Computed values

## MgZnGe2As4 in Pc
DFT (PBEsol) results
calculated smallest direct gap: 0.399 eV

## Mg3TaRh4 in R-3m
DFT (PBEsol) results
volume: 15 Å³ per atom

## CoGe2 in Cmce, +0.75% biaxial strain in the (001) plane
DFT (PBEsol) results
lowest optical phonon at the zone centre (negative if imaginary): 111.3 cm⁻¹

## hexagonal GaS
r2SCAN+D3(BJ) results
lowest optical phonon at the zone centre (negative if imaginary): 22.05 cm⁻¹

## Sc3GaO in Pmmm
HSE06 hybrid DFT results
remark: doubtful: it includes the strain energy of another functional's geometry
energy relative to the Pm-3m structure: 66.93 meV/atom

## Hg4SiGe3Te4 in P3m1, ε_biax = -2.25% in the (0001) plane, all other strains zero
r2SCAN meta-GGA results
remark: without LO-TO splitting
top optical phonon: 233 cm⁻¹

## Lu in P63/mmc, +3% biaxial strain in the (11-20) plane
SG4 results
volume: 29 Å³ per atom
experimental value: unstrained Lu (P63/mmc): volume = 29.69 Å³/atom (diffraction)

## CrGaNbVO8 in Cm
HSE06 hybrid DFT results
highest zone-centre vibration of the computed cell: 967.4 cm⁻¹
largest spin moment on one atom: 2.550 μB
energy of mixing from CrGaV2O8 and CrGaNb2O8 in the C2/m structure: 10.12 meV/atom